Calculated properties

In3Ti2Hf3 (#71), +3.6% shear deformation between [001] and [100]
functional: PBEsol
calculated band gap: 0.0 eV

SnMgO2 (#107)
functional: rev-vdW-DF2
a: 3.848 Å
lattice parameter c: 9.311 Å
calculated density: 4.216 g/cm^3
mean NN distance: 2.066 Å

Zr2Hf2S7Se (#156), +2% uniaxial strain parallel to [0001]
functional: MACE-MPA-0+D3(BJ) (machine-learned potential)
volume per atom: 23 Å3/atom

CuLaSb (#194)
functional: r²SCAN+SOC
DOS within ~0.4 eV of E_F: 0.167 states/eV per atom

In2AgNi2Pd3 (#160)
functional: r2SCAN
DOS within ~0.2 eV of E_F: 0.554 states/eV per atom

Cr2RhCu (P4/mmm)
functional: r2SCAN
DOS within ~0.4 eV of E_F: 1.085 states/eV per atom
largest on-site spin moment: 3.141 μB

ordered Hf0.5Zr0.5Mn2 (#216), tetrahedral spin order
functional: PBEsol
a: 6.887 Å
calculated density: 9.954 g/cm^3
mean NN distance: 2.573 Å

Sb2O3 (#186), under 12 GPa
functional: HSE06
calculated min. direct gap: 1.391 eV
harmonic mean of the directional hole effective masses: 0.779 m₀
measured: Sb2O3 (orthorhombic, Pccn) at ambient pressure: optical gap = 3.3 eV

AuLaSeSO8 (#156)
functional: LDA
remark: doubtful: it includes the strain energy of another functional's geometry
heat of formation: -1.6 eV per atom

Ag2O (#74)
functional: r2SCAN
volume per atom: 16 Å3/atom
measured: Ag2O (Pn-3m): volume = 17.50 Å³/atom (diffraction)

ULi3O4 (#13)
functional: PBEsol
volume per atom: 11 Å3/atom

Ga2SSe2 (#12)
functional: rSCAN
remark: doubtful: it includes the strain energy of another functional's geometry
heat of formation: -0.6 eV per atom